| crystal | space group | case | method | remark | volume [Å³ per atom] | lab value |
|---|---|---|---|---|---|---|
| HgIn | R-3m | - | MACE-MPA-0 (machine-learned potential) | - | 27.1 | volume 24.12 Å³/atom (diffraction) |
| calcium difluoride | Fm-3m, #225 | (111)-plane biaxial strain: +0.5% | PET-MAD-S 1.6 (machine-learned potential) | - | 13.5 | unstrained CaF2 (Fm-3m): volume 13.59 Å³/atom (diffraction) |
| ordered GaP0.5Sb0.5 | R3m, #160 | - | PET-MAD-S 1.6 (machine-learned potential) | - | 24.4 | - |
| Co2IrNiAs2 | P-62m, #189 | - | MACE-MPA-0 (machine-learned potential) | - | 13.3 | - |
| lead zirconate titanate 50/50 | P4mm, #99 | - | DFT-PBEsol | - | 13.5 | - |
| B2 W0.5Mo0.5 | - | - | DFT-PBEsol | - | 15.5 | - |
| TiMoS4 | P-6m2, #187 | ε_[1-100] = -1%, uniaxial | GFN1-xTB (tight binding) | doubtful: it relaxed to a cell whose proportions differ from the given one's by over 8% | 17.5 | - |
| ordered In0.6Al0.4P | R3m, #160 | ε_[0001] = +2.4%, uniaxial | GFN1-xTB (tight binding) | - | 24.7 | - |
| ordered Mg0.5Zn0.5O | P3m1, #156 | - | PET-OMAD-S (machine-learned potential) | - | 11.9 | - |
| GaAlNAs | P3m1 | - | DFT-PBEsol | - | 16.1 | - |
| Nb2CN | P4/nmm, #129 | - | PET-MAD-S 1.6 (machine-learned potential) | - | 11.1 | - |
| Ag2FeNiO4 | C2/c | - | PBE+U | - | 11.5 | - |
| CaCdF4 | R-3m, #166 | - | PET-OMat-S (machine-learned potential) | - | 13.9 | - |
| LiAlZr2Se6 | Pmm2, #25 | pressure: 2 GPa | DFT-PBEsol | - | 25.5 | - |
| ordered CdS0.5Se0.5 | Pmc2_1, #26 | - | DFT (LDA) | - | 25.9 | - |
| ordered Zr0.5Hf0.5S2 | R-3m, #166 | - | DFT (r2SCAN) | - | 19.4 | - |